We ran optB88-vdW on O3 Sn1 Ti1 (P21/m, monoclinic) (+2.4% (010) biaxial strain, out-of-plane dimension fixed) and found that its theoretical band gap is 2.15 eV. As measured, unstrained O3 Sn1 Ti1 (R-3) has a band gap of 1.82 eV (powder, diffuse reflectance).
When Pb6SnS7 (R-3m) is calculated with HSE06, the theoretical band gap is 0.65 eV.
We ran DD-RSH-CAM on 4H-SnS2 and found that its theoretical band gap is 2.40 eV. Experimentally, SnS2 (P63mc) has a band gap of 2.22 eV (4-layer polytype, optical absorption).
We ran DD-RSH-CAM on O6 Pd1 Pt1 Sr2 (P312, trigonal) and found that its theoretical band gap is 4.51 eV.
When Au1 Ba2 F1 O2 (R-3m, rhombohedral) (same cell size and shape as Ba2AgO2F) is calculated with HSE06, the theoretical band gap is 3.76 eV.
When Mg1 S2 Se1 Sn2 (Immm, orthorhombic) (same cell size and shape as MgPb2S2Se) is calculated with HSE06, the theoretical band gap is 0.58 eV.
We ran HSE06 on N8 Sc5 Y3 (R-3m, rhombohedral) and found that its theoretical band gap is 0.90 eV.
We ran evGW0@r²SCAN on Al4PAs3 (R3m) (at 6 GPa) and found that its theoretical band gap is 1.93 eV.
When Co3 Ge2 (R-3m, rhombohedral) is calculated with HSE06 (remark: doubtful: it relaxed to a cell whose proportions differ from the given one's by over 8%), the theoretical band gap is 0.00 eV.
When SrHfAs2O8 (P-3m1) is calculated with AM05+U, the theoretical band gap is 3.86 eV.
When ordered InSe0.5S0.5 (R3m, rhombohedral) is calculated with r²SCAN+D3(BJ), the theoretical band gap is 1.05 eV.
We ran M08-HX on ordered Cs2NaAs0.5P0.5 (P-6m2, hexagonal) and found that its theoretical band gap is 2.14 eV.